Computed values

Compound; Space group; Case; Functional; Remark; Result; measured
Ta2O5; Cmmm; N substituting for O (site 1 of 3), 10% N; PBE0@PBE; -; "calculated energy of the lowest unoccupied state relative to the highest occupied state 2.348 eV; net spin magnetic moment per cell 1 μB; maximum site-projected spin moment 0.272 μB"; -
CsRbPdHgI6; #119; -; PET-OMat-S (machine-learned potential); -; highest Γ-point phonon frequency of the simulation cell 189.9 1/cm; -
Mg3ZnN; #166; neutral nitrogen vacancy (VN), supercell of 40 atoms; PBE; -; "average outward relaxation of the first-neighbor shell around the defect 0.048 Å; largest host-atom relaxation distance 0.083 Å"; -
ScTaFe2; Fm-3m; (110) surface, 8.6 Å film; r2SCAN; doubtful; electron work function 4.28 eV; -
yttrium orthoaluminate (YAlO3); #167; (11-20) slab, 7.9 Å thick layer; PBEsol; -; E_vac − E_CBM 2.54 eV; -
Y6Tl2SiC; Fm-3m; -; PET-MAD-S 1.6 (machine-learned potential); doubtful: the cell and its end members may not have kept one structure; E_mix (ref. Y3TlC and Y3TlSi, both Pm-3m) 5.682 meV/atom; -
MoSeTe; R3m; sheet, 3 layers; PBE+D3(BJ); -; "average nearest-neighbor distance 2.599 Å; vertical height h between the lowest and highest atoms 16.76 Å; average interlayer spacing 6.632 Å"; -
Ge2SiC; #156; (11-20) slab, 7.0 Å thick layer; PBEsol; -; "average nearest-neighbor distance 2.080 Å; extent of the slab's atomic coordinates along the surface normal 7.029 Å; shortest interatomic contact 1.769 Å"; -
MgZnO2; #156; (11-20) slab, 9.9 Å thick layer; HSE06; -; calculated band gap 3.67 eV; Mg0.5Zn0.5O (alloy): band gap = 4.5 eV (film)
alpha-GaPO4; P3121; -; HSE06@PBE; -; calculated band gap 6.31 eV; band gap = 7.1 eV
In2Al2P3Bi; #6; neutral antisite aluminum on the indium sublattice (AlIn) (next to 1 Bi and 3 P), supercell of 32 atoms; PBEsol; -; calculated energy of the lowest unoccupied state relative to the highest occupied state 0.173 eV; -
Na2Cu2TeO6; C2/m; neutral Cu vacancy, 33-atom cell, from the pure elements; PET-OMat-S (machine-learned potential); -; formation enthalpy 1.53 eV; -
TaNbC2; #166; (11-20) slab, 7.8 Å thick layer; LDA; -; electron work function 4.24 eV; -
Ba3Sr2Ta2Nb2O15; #156; -; SevenNet-l3i5+D3(BJ) (machine-learned potential); -; cell volume per atom 14.2 Å3/atom; -
Eu2Pt2Al5Ga; #38; -; PBEsol; -; "DOS within ~0.4 eV of EF 1.085 states/eV per atom; spin polarization around the Fermi energy 60.24 %; maximum site-projected spin moment 6.648 μB; E_mix (ref. EuPtGa3 and EuPtAl3, both I4mm) -33.94 meV/atom"; -
HfTi4N5; #12; neutral titanium vacancy (VTi) (site 1 of 2), supercell size: 30 atoms, reference: pure elements; rev-vdW-DF2; doubtful: it includes the strain energy of another functional's geometry; formation enthalpy 3.07 eV; -